crystal; space group; functional; V/N [Å^3/atom]; experiment
TiVFeRu; P4mm; r2SCAN meta-GGA; 13.4; -
K3PbMg2Cl9; P-3m1; r²SCAN+rVV10; 27.6; -
Sr2Rh4PtB4; Fmmm; r2SCAN meta-GGA; 14.4; -
monoclinic strontium vanadium sulfide Sr3V5S11; C2/c, no. 15; r2SCAN meta-GGA; 20.3; -
rhombohedral lanthanum zinc iridium oxide La2ZnIrO6; R-3, no. 148; r2SCAN meta-GGA; 12.5; -
orthorhombic AgIO2F2; Cmcm, no. 63; r²SCAN+rVV10; 16.2; -
Sr2CeN2Cl2; I4/mmm; r2SCAN meta-GGA; 22.0; -
tetragonal intermetallic MgPt4; I4/m, no. 87; r2SCAN meta-GGA; 15.3; -
trigonal francium plutonium fluoride Fr2PuF6; P-3m1, no. 164; r2SCAN meta-GGA; 21.8; -
tetragonal rubidium silver copper fluoride Rb4AgCu3F12; I4/mmm, no. 139; r2SCAN meta-GGA; 14.6; -
orthorhombic intermetallic CaMg6Ga6; Immm, no. 71; r2SCAN meta-GGA; 19.9; -
triclinic C26H12N4S2; P-1, no. 2; r²SCAN+rVV10; 10.8; volume = 11.65 Å³/atom (279 K, diffraction)
orthorhombic gold zirconium telluride AuZrTe2; Amm2, no. 38; r²SCAN+rVV10; 24.4; -
CuMg2TeO6; P1; r2SCAN meta-GGA; 10.7; -
cubic intermetallic SrCuGa; P213, no. 198; r2SCAN meta-GGA; 23.6; -
Li3AlF6; C2/c; r2SCAN meta-GGA; 9.6; -
monoclinic lanthanum yttrium manganese silicide LaYMn2Si4; Pm, no. 6; r2SCAN meta-GGA; 18.5; -
BaPd2In5; Immm; r2SCAN meta-GGA; 24.5; -
tetragonal nickel aluminum carbide Ni12Al4C; P4/mmm, no. 123; r2SCAN meta-GGA; 10.8; -
triclinic Sr6La4Zn3Ru2O20; P1, no. 1; r2SCAN meta-GGA; 13.9; -
trigonal intermetallic CsKSn2Bi2; P3m1, no. 156; r²SCAN+rVV10; 40.2; -
orthorhombic chromium platinum boride Cr3PtB3; Cmcm, no. 63; r2SCAN meta-GGA; 10.2; -
monoclinic Sr6Sb2AsP; P21/c, no. 14; r²SCAN+rVV10; 36.8; -
tetragonal intermetallic V4W3Mo4; I4/mmm, no. 139; r2SCAN meta-GGA; 14.8; -
K4AmO4; C2/m; r2SCAN meta-GGA; 19.6; -
Rb3Ce3ThSe8; R-3m; r²SCAN+rVV10; 35.0; -
rhombohedral magnesium nickel boride Mg3Ni7B2; R-3m, no. 166; r2SCAN meta-GGA; 11.6; -
Y2ScIn9; P4/mmm; r2SCAN meta-GGA; 24.0; -
YSc2HfRh4; R-3m; r2SCAN meta-GGA; 17.6; -
tetragonal intermetallic Sr2Pt3Al8; P42/nmc, no. 137; r2SCAN meta-GGA; 18.7; -
monoclinic zirconium titanium fluoride Zr3TiF15; C2/c, no. 15; r²SCAN+U; 12.1; -
tetragonal manganese rhodium oxide MnRhO4; I41md, no. 109; r²SCAN+U; 9.9; -